DFT results

| Formula | Symmetry | Case | Method | Result | measured |
|---|---|---|---|---|---|
| chalcopyrite zinc germanium arsenide | - | - | PBEsol+D3(BJ) | cell volume per atom 22 Å³/atom | volume = 22.40 Å³/atom (diffraction) |
| tetragonal Hf-Rh-Cu compound Hf2RhCu3 | P4mm | pressurized to 8 GPa | DFT-PBEsol | cell volume per atom 14 Å³/atom | - |
| monoclinic iridium tin selenide (IrSnSe) | P21/c | - | hybrid DFT (HSE06) | calculated E_gap 1.0 eV | - |
| rhombohedral In3AlPAs3 | R3m | - | hybrid DFT (HSE06) | calculated minimum direct band gap 1.050 eV | - |